Simulation summary

When SrHI$_{3}$O$_{9}$ in P2$_{1}$/c, No. 14 is calculated with r2SCAN0, the calculated band gap is 5.8 eV.
We ran r2SCANh on tetragonal thallium monosulfide in I4/mcm, No. 140 and found that its calculated band gap is 1.4 eV. Experimentally, it has a band gap of 0.94 eV (thermal gap from electrical transport).